Compound, Space group, System, Functional, Remark, Result, measured
Cd₃Hg₂Se₃TeS, Cm, -, HSE06, -, formation enthalpy -0.5 eV per atom, -
Zn₅In₂S₈, I4̄m2, uniaxially strained by -1.6% along [110], HSE06, -, mean transverse normal strain 0.606 %, -
Mg₅Hf₃, I4/mmm, -, LAK, doubtful: it includes the strain energy of another functional's geometry, formation enthalpy 0.2 eV per atom, -
B1 InP, -, "(001) biaxial strain, ε∥ = -1.5%, ε⊥ = 0", HSE06, -, mean density of states in a window of roughly ±0.2 eV centred on EF 0.397 states/eV per atom; average band velocity magnitude at EF 8.335 10⁵ m/s; strain energy per atom 6.192 meV/atom; average of the two in-plane principal stresses (tension taken as positive) -3.295 GPa, -
GeBiSbSe4, -, sheet, PBEsol, -, E_vac − E_CBM 4.8 eV, -
Lu2S3, Pnma, +1% uniaxial strain along [001], HSE06, -, calculated minimum direct band gap 1.554 eV, -
WMoSSe3, P21/m, at 1.5 GPa, r²SCAN+D3(BJ), -, maximum distance from Mo to its first-shell neighbors 2.529 Å; relative volume variation -2.963 %, -
hexagonal La₂O₃, P3̄m1, -1% biaxial strain parallel to (112̄0), PET-OMat-S (machine-learned potential), -, atomic volume 16 Å³/atom, unstrained La2O3 (Ia-3): volume = 18.62 Å³/atom (diffraction)
BaCu₂Ga, R3̄m, -, PBEsol, -, formation enthalpy -0.2 eV per atom, -
TaNbSi3C5, P3m1, -2% uniaxial strain along [1-100], PBEsol, -, atomic volume 12 Å³/atom, -
MgBeHg₂Te₄, P3m1, -, PBEsol, doubtful: the gap is so narrow that the bands may be inverted, me* 0.04 mₑ, -
dolomite-type CdMgC₂O₆, R3̄, -, HSE06, doubtful, hole effective mass mh* harmonically averaged over directions 2.669 mₑ, -
Hf₂Ni₃Si₄, P3̄m1, -, HSE06, -, calculated E_gap 0.0 eV, -
WCo₇, Fm3̄m, -, HSE06, doubtful: it includes the strain energy of another functional's geometry, formation enthalpy 0.1 eV per atom, -
SrPbW₂O₈, I4̄, -, PBEsol, -, atomic volume 15 Å³/atom, -
Sc₄Ru₂NiGa, R3̄m, -, HSE06, -, mean density of states in a window of roughly ±0.2 eV centred on EF 0.276 states/eV per atom, -
SnGeSeTe, Pm, -3% biaxial strain parallel to (001), r²SCAN+rVV10, -, atomic volume 27 Å³/atom, -
Al₅C₃N, P6₃mc, -, PET-MAD-S 1.6+D3(BJ) (machine-learned potential), -, modulus of rigidity (Hill average) 113.9 GPa; Hill-averaged Young's modulus 276.0 GPa; elastic stiffness coefficient c11 317.0 GPa; elastic stiffness coefficient c12 113.5 GPa; elastic stiffness coefficient c13 49.32 GPa; elastic stiffness coefficient c33 375.6 GPa, -
HgZnO₂, R3̄m, -, HSE06, doubtful, hole effective mass mh* harmonically averaged over directions 1.196 mₑ, -
Al₃PAs₂, I4̄m2, -, GFN1-xTB (tight binding), -, atomic volume 22 Å³/atom, -
CdHg₃S₄, R3m, uniaxially strained by +1.6% along [11̄00], Stillinger-Weber (force field), -, atomic volume 25 Å³/atom, -
Fe₃Pt₂, P3̄m1, -, MACE-MPA-0 (machine-learned potential), -, atomic volume 16 Å³/atom, -
ilmenite CdSnO₃, -, uniaxially strained by +1% along [112̄0], HSE06, -, atomic volume 13 Å³/atom, -
ZrS₂, -, atomically thin sheet, LDA, -, calculated minimum direct band gap 1.562 eV, -